First-principles data

Calculations on B2 Ni1 Re1 (Amm2) with MACE-MPA-0 (machine-learned potential) (remark: doubtful: it relaxed to a cell whose proportions differ from the given one's by over 8%) yield a lowest optical phonon at the zone centre (negative if imaginary) of 103.4 cm⁻¹. Calculations on Tl2HfCl2Br4 (C2/m) with r²SCAN yield a mean electronic relative permittivity of 3.945 and a long-wavelength refractive index (mean over directions) of 1.986. With HISS, we obtain for Ba2 Cl1 Cu1 O2 (R-3m) a highest zone-centre vibration of the computed cell of 652.8 cm⁻¹. Calculations on La2Ni8SiGe (Immm) with HSE yield a formation energy of -0.48 eV/atom. Calculations on Hf1 Pt1 Te6 Zr1 (Cm) with rVV10 (remark: doubtful: the gap is so narrow that the bands may be crossed or inverted) yield a calculated band gap of 0.03 eV. With r²SCAN, we obtain for Al2 In1 N3 (P3m1) (-1% uniaxial strain along [0001]) (remark: without LO-TO splitting) a highest zone-center phonon of 815 cm-1. Calculations on In2 S3 (R-3c) (-1% biaxial strain in the (11-20) plane) with LDA yield a calculated band gap of 0.29 eV. In the lab, unstrained In2 S3 (β, I41/amd) shows a band gap of 2.0 eV. Calculations on BeZnS2 (R3m) with r²SCAN-L yield a volume of 17.0 Å³/atom. Calculations on Mg1 Pb2 Se4 Zn1 (P-42m) (on the lattice of MgCd2ZnSe4) with GGA-PBEsol yield a density of states within about 0.2 eV of the Fermi level of 0.036 states/eV per atom. Calculations on Fe2Co3Pd (P4mm) (on the lattice of Fe2Co3Ni) with BLYP yield a magnetic moment of 1.65 μB/atom. With GGA-PBEsol, we obtain for Au1 La1 S2 (P21/m) (+2.4% uniaxial strain along [100]) (remark: without LO-TO splitting) a highest zone-center phonon of 386 cm-1. Calculations on Sr2ScO3H (I4mm) with LDA (remark: doubtful) yield a hole mass (harmonic mean over directions) of 2.259 m_e. With vdW-DF3-opt2, we obtain for As3 P1 Te6 (Pm) (remark: doubtful: the gap is so narrow that the bands may be crossed or inverted) a calculated band gap of 0.06 eV. With r²SCAN+SOC, we obtain for BaSrPdZn (R3m) (remark: doubtful) a mean Fermi velocity of 3.353 10⁵ m/s. Calculations on Al3 Pt1 Ru2 (Cmmm) (at 4.5 GPa) with MS-B86bl yield a density of states within about 0.2 eV of the Fermi level of 0.237 states/eV per atom. Calculations on Ba2 H2 S1 (P-3m1) with AM05 yield an electron effective mass of 0.69 m_e. With GGA-PBEsol, we obtain for Hg1 Mg2 Te4 Zn1 (Pmm2) (remark: without LO-TO splitting) a highest zone-center phonon of 261 cm-1. Calculations on L12 FePd3 (Pm-3m) (at 5 GPa) with r²SCAN yield a volume of 14.0 Å³/atom. Calculations on stannite-type Cu2ZnSiS4 with r²SCAN yield a hole mass (harmonic mean over directions) of 0.605 m_e. With GGA-PBEsol, we obtain for Ag1 F6 Ga1 Sn1 (P312) (-3% biaxial strain in the (11-20) plane) (remark: without LO-TO splitting) a highest zone-center phonon of 496 cm-1. Calculations on Hf1 Ni4 (I4/m) (on the lattice of TaNi4) with HSE yield a density of states within about 0.2 eV of the Fermi level of 0.609 states/eV per atom. With GGA-PBEsol, we obtain for Al5 Pt1 Ti1 W1 (Pmm2) (remark: without LO-TO splitting) a highest zone-center phonon of 387 cm-1. Calculations on CsKAgSb (P21/m) with GGA-PBEsol yield a calculated band gap of 1.04 eV. Calculations on In3 P2 Sb1 (I-4m2) (at 1 GPa) with r²SCAN (remark: without LO-TO splitting) yield a highest zone-center phonon of 311 cm-1. Experiment gives In3 P2 Sb1 (alloy, F-43m) a highest zone-centre phonon of 295 cm⁻¹ (film, room-temperature Raman scattering).